rVV10 run on V2O5 (space group P-1), +1% uniaxial strain along [100] finished: computed minimum direct band gap = 1.890 eV; vs observed: unstrained V2O5 (Pmmn): smallest direct gap 2.3 eV (powder, diffuse reflectance)
HSE06 run on IrSiSe (space group P21/c) finished: computed minimum direct band gap = 1.845 eV
vdW-DF3-opt1 run on tetragonal zinc indium selenide (ZnIn2Se4) (space group No. 111) finished: computed minimum direct band gap = 0.822 eV; vs observed: ZnIn2Se4 (alloy, I-42m): smallest direct gap 1.82 eV
BLYP run on orthorhombic In2PdClBr3 (space group No. 38) finished: computed minimum direct band gap = 0.980 eV
HISS run on Li3PTe4 (space group I-42m) finished: computed minimum direct band gap = 2.196 eV
M05-2X run on SrCaAu2P2 (space group P-3m1), on the lattice of SrCaAg2P2 finished: computed minimum direct band gap = 2.003 eV
HSE06 run on rhombohedral CaLa2ZrO6 (space group No. 146), keeping the SrLa2ZrO6 lattice finished: computed minimum direct band gap = 6.049 eV
DD-RSH-CAM run on tetragonal CaSr3S4 (space group No. 123), (100) in-plane biaxial strain of +1.5% finished: computed minimum direct band gap = 4.238 eV
TASK run on orthorhombic Cd3S2Se (space group No. 31) finished: computed minimum direct band gap = 2.167 eV
r2SCAN run on tetragonal LiY2AuO2Te2 (space group No. 115), +1.6% [100] uniaxial strain finished: computed minimum direct band gap = 1.631 eV
DSH run on monoclinic Ge3S5Se (space group No. 8), (001) in-plane biaxial strain of +3% finished: computed minimum direct band gap = 1.335 eV
HSE06 run on rhombohedral MgIn2GeO6 (space group No. 146) finished: computed minimum direct band gap = 3.804 eV
rev-vdW-DF2 run on triclinic Zn3HgW2O8 (space group No. 1), +2.4% [001] uniaxial strain finished: computed minimum direct band gap = 1.410 eV
HSE06 run on rhombohedral cesium dibromoiodate(I) (CsIBr2) (space group No. 166) finished: computed minimum direct band gap = 3.325 eV, harmonic average of the effective mass of holes over crystal directions = 1.600 mₑ, polycrystalline shear modulus in the Voigt-Reuss-Hill approximation = 3.43 GPa, VRH-averaged elastic modulus E = 8.97 GPa, C11 = 12.54 GPa, C12 = 6.45 GPa
DD-RSH-CAM run on monoclinic Cd2Zn3O5 (space group No. 8), uniaxial ε_[100] = +2.4%, ε_⊥ = 0 finished: computed minimum direct band gap = 2.367 eV; vs observed: Cd0.4Zn0.6O (alloy, wurtzite, P63mc): optical gap 2.95 eV (direct, electrodeposited polycrystalline film, optical transmission)
rev-vdW-DF2 run on rhombohedral Y2Sc2InN5 (space group No. 160) finished: computed minimum direct band gap = 1.178 eV